{"compound": "omega-columbium", "system": "under uniaxial strain of +3% in the [1-100] direction, other dimensions fixed", "method": "GFN1-xTB (tight binding)", "remark": "without LO-TO splitting", "highest phonon wavenumber at q = 0 (without LO–TO splitting) [cm-1]": 114}
{"compound": "KYS2", "space_group": "R-3m", "system": "+2% biaxial strain parallel to (11-20)", "measured": "unstrained KYS2 (R-3m): volume = 25.54 Å³/atom (293 K, diffraction)", "method": "HSE06 hybrid DFT", "average volume per atom [A^3/atom]": 26.7}
{"compound": "aluminium monoselenide (AlSe)", "space_group": "R3m", "method": "HSE12s", "calculated lowest direct band-gap energy E_dir [eV]": 3.036}
{"compound": "WC2", "space_group": "R-3m", "method": "r²SCAN+SOC", "formation energy from the elements [eV atom⁻¹]": 1.23}
{"compound": "Mg2ZrIn", "space_group": "P4/mmm", "method": "r2SCAN meta-GGA", "D(E) averaged from about 0.2 eV below to about 0.2 eV above EF [states/eV per atom]": 0.457, "Fermi-surface average of vF [10⁵ m/s]": 4.737, "Drude plasma energy ħω_p averaged over directions [eV]": 4.007, "Drude plasma frequency for light polarized in the basal plane [eV]": 4.030, "unscreened plasma frequency along c [eV]": 3.962, "orientation-averaged ρλ product [10⁻¹⁶ Ω m²]": 18.35}
{"compound": "CuAuCdSiTe4", "space_group": "I-4", "method": "sX-LDA", "enthalpy of mixing ΔH_mix from the I-42m end members Cu2CdSiTe4 and Au2CdSiTe4 [meV atom⁻¹]": -0.792}
{"compound": "LiCuIn2Te2Se2", "space_group": "Fmm2", "method": "DFT (PBEsol)", "vt (polycrystal) [km s⁻¹]": 1.755, "ΘD (elastic) [K]": 193.6}
{"compound": "hexagonal iron monogermanide", "system": "-2.4% [1-100] uniaxial strain", "method": "PBEsol+DMFT", "maximum dynamically screened moment of a d shell in the paramagnetic state [Bohr magnetons]": 1.411, "largest unscreened (instantaneous) d-shell local moment [Bohr magnetons]": 2.094}
{"compound": "B4P3N", "space_group": "Imm2", "method": "rVV10", "remark": "without LO-TO splitting", "highest phonon wavenumber at q = 0 (without LO–TO splitting) [cm-1]": 1127}
{"compound": "SnMn2S6", "space_group": "P-3m1", "system": "cell parameters taken from TiMn2S6", "method": "r2SCAN meta-GGA", "magnetic moment per atom [μB per atom]": 0.67}
{"compound": "Hf2Ga", "space_group": "I4/mmm", "system": "cell parameters taken from Ti2Ga", "method": "DFT (PBEsol)", "ρ0λ within the basal plane [10⁻¹⁶ Ω m²]": 7.727, "ρλ along the c-axis [10⁻¹⁶ Ω m²]": 16.69}
{"compound": "LaTi2Zn4", "space_group": "I4/mmm", "method": "r2SCAN meta-GGA", "D(E) averaged from about 0.2 eV below to about 0.2 eV above EF [states/eV per atom]": 0.622}